Computed values

Task: estimate the BLYP result for a 2D sheet of alpha-stannous oxide (4-layer-thick film).
Answer: calculated lowest direct bandgap 1.904 eV
When bulk SnO (P4/nmm) is measured, the smallest direct gap is 2.5 eV.

Task: estimate the HSE06@PBE result for H4CdZnO4 (P2/m).
Answer: calculated lowest direct bandgap 3.877 eV

Q: What does HSE give for ScAlO3 (C2/m)?
A: The calculated lowest direct bandgap is 6.322 eV.

Q: What does HSE06@PBE give for a (010) film of Ga2AlNP2 (about 7 Å thick (on the ordered crystal's own axes), with As for the outermost P)?
A: The calculated lowest direct bandgap is 2.497 eV.

Q: What does PBE+D3(BJ) give for the (110) surface of In2Si2O7 (C2/m) (15.4 Å film)?
A: The calculated lowest direct bandgap is 2.285 eV.

Task: estimate the GGA-PBE result for the ordered Mg0.5Cd0.5Se(100) surface (Pmn2_1, #31) (8.5-Å-thick slab).
Answer: calculated lowest direct bandgap 2.062 eV

Task: estimate the HSE06@PBE result for a 2D sheet of silver(I) nitrite (Imm2, #44) (3-layer-thick film).
Answer: calculated lowest direct bandgap 2.732 eV

Task: estimate the HSE06@PBE result for the ordered Ge0.5Si0.5O2(010) surface (Cmmm, #65) (6.1-Å-thick slab).
Answer: calculated lowest direct bandgap 4.372 eV

Q: What does HSE03 give for ZnSiN2 (R3m)?
A: The calculated lowest direct bandgap is 1.710 eV.

Task: estimate the r²SCAN result for chalcopyrite copper gallium selenide (I-42d, #122).
Answer: calculated lowest direct bandgap 0.317 eV
Measurements on it find a band gap of 1.7 eV (chalcopyrite, direct).

Task: estimate the r²SCAN result for a thin (110)-oriented layer of magnesia (~8 Å thick).
Answer: calculated lowest direct bandgap 3.776 eV

Task: estimate the HSEsol result for the hexagonal trisodium bismuthide(0001) surface (P6_3/mmc, #194) (14.4-Å-thick slab).
Answer: calculated lowest direct bandgap 0.453 eV
Experimentally, Na3Bi (6-layer polytype, P63/mmc) has a band gap of 0.07 eV (film, 3 layers, 4.5 K, scanning tunnelling spectroscopy).

Task: estimate the PBE0@PBE result for a 2D sheet of ordered GeTe0.5Se0.5 (Pmc2_1, #26) (3-layer-thick film).
Answer: calculated lowest direct bandgap 1.377 eV

Task: estimate the DFT-LDA result for the cesium monoxide(11-20) surface (R-3m, #166) (8.5-Å-thick slab).
Answer: calculated lowest direct bandgap 0.653 eV
In the lab, bulk Cs2O (R-3m) shows a smallest direct gap of 2.2 eV (powder, 4.2 K, optical absorption).

Q: What does DFT-LDA give for a 2D sheet of WSSe (R3m, #160) (4-layer-thick film) (remark: doubtful: the gap is so narrow that the bands may be crossed or inverted)?
A: The calculated lowest direct bandgap is 0.191 eV.
In the lab, WSSe (alloy, P63/mmc) shows an optical gap of 1.77 eV (1 layer, micro-photoluminescence peak).

Q: What does HSE give for ordered Hg0.4Zn0.6S0.8Se0.2 (R3m, #160)?
A: The calculated lowest direct bandgap is 1.285 eV.

Q: What does DFT-LDA give for a 2D sheet of γ-indium(II) selenide (R3m, #160) (2-layer-thick film)?
A: The calculated lowest direct bandgap is 0.945 eV.
Experimentally, bulk InSe (rhombohedral, R3m) has a smallest direct gap of 1.35 eV.

Task: estimate the GGA-PBEsol result for Ga2AlP2As (I-4m2, #119).
Answer: calculated lowest direct bandgap 1.349 eV

Q: What does PBEsol+D3(BJ) give for AlSb (F-43m)?
A: The calculated lowest direct bandgap is 1.336 eV.
In experiments on it, the smallest direct gap is 2.2 eV (zincblende, 300 K).

Q: What does PBE+D3(BJ) give for the ordered AlP0.5As0.5(11-20) surface (P3m1, #156) (7.9-Å-thick slab)?
A: The calculated lowest direct bandgap is 1.827 eV.

Q: What does GGA-PBEsol give for a thin (110)-oriented layer of zinc(II) sulfide (~10 Å thick)?
A: The calculated lowest direct bandgap is 2.400 eV.

Task: estimate the HSE06@PBE result for the (010) surface of InAlN2 (Pmc21) (17.4 Å film).
Answer: calculated lowest direct bandgap 2.109 eV
As measured, Al0.5In0.5N (alloy, wurtzite, P63mc) has an optical gap of 2.56 eV (film, sputtered on sapphire, degenerate n-type 10^20-10^21 cm-3, Burstein-Moss shifted).

Q: What does HSE06@PBE give for cadmium(II) chloride (R-3m, #166)?
A: The calculated lowest direct bandgap is 4.986 eV.
Measurements on it find a band gap of 6.4 eV (single crystal, near-normal-incidence reflectance).

Task: estimate the PBE0@PBE result for the zincblende tin monocarbide(110) surface (5.3 Å layer with hydrogen surface passivation).
Answer: calculated lowest direct bandgap 4.010 eV